r2SCAN meta-GGA gives Ag3SnF7 in R3m a median optical transition energy of 9.487 eV.

BEEF-vdW gives tetragonal iron mononitride (FeN) in I4/mmm, #139 a bulk modulus B of 185 GPa. When FeN (P63/mmc) is measured, the bulk modulus is 185 GPa (single crystal, single-crystal synchrotron XRD in a diamond anvil cell).

DFT-LDA predicts that zinc blende magnesium selenide in F4̄3m, #216 (-1.5% biaxial strain in the (001) plane) has a ΔE vs. the undeformed cell of 1.584 meV per atom and an avg. in-plane stress (+ = tension) of -0.683 GPa.

r2SCAN meta-GGA predicts that hexagonal cadmium selenide (-1.2% uniaxial strain along [1-100]) has a calculated E_g^dir of 1.069 eV. As measured, unstrained CdSe (P63mc) has a band gap of 1.7 eV (300 K).

HSE03 predicts that orthorhombic Mo3 Nb1 in Immm, #71 has a calculated band gap of 0.00 eV.

r2SCAN meta-GGA predicts that AlTaN2O in P4mm (at 10 GPa) has an average volume per atom of 12.7 Å^3/atom.

HSE06+D3 gives monoclinic Hf2 Pt1 Se3 Te3 in Cm, #8 (+0.8% uniaxial strain along [100]) a largest Pt–ligand distance in the first coordination shell of 2.705 Å and a mean transverse normal strain of -0.117 %.

r2SCAN+D3(BJ) predicts that orthorhombic Cl3 Li1 Zn1 in Cmc2₁, #36 has an a-axis lattice constant of 3.658 Å, a b-axis length of 19.03 Å, a cell length c of 6.077 Å, a density of 2.805 g/cm³ and a mean distance to the closest neighbouring atom of 2.288 Å.